DFT results

HSE06 gives Ag3 Au1 Pt2 in P4/mmm, #123 (at 3 GPa) a density of states within about 0.2 eV of the Fermi level of 0.289 states/eV per atom.
When Mn2GaC (P63/mmc) is measured, the ordered moment is 1.51 μB (film, 150 nm, for Mn, 300 K, neutron diffraction). rSCAN gives Mn2GaC in P63/mmc (on the lattice of Mo2GaC) a density of states within about 0.2 eV of the Fermi level of 0.421 states/eV per atom, a spin polarisation near the Fermi level of 5.18 % and a largest spin moment on one atom of 2.986 μB.
r2SCAN+D3(BJ) predicts that Mo2 Sb1 Ti1 in P4<sub>2</sub>/mmc, #131 has a density of states within about 0.2 eV of the Fermi level of 0.497 states/eV per atom.
HSE06 predicts that Ag2 Ru1 Sc3 in P4/mmm, #123 (+2% uniaxial strain along [001]) has a density of states within about 0.2 eV of the Fermi level of 0.521 states/eV per atom, an energy relative to the unstrained cell of 2.218 meV/atom and a uniaxial stress, positive in tension of 1.987 GPa.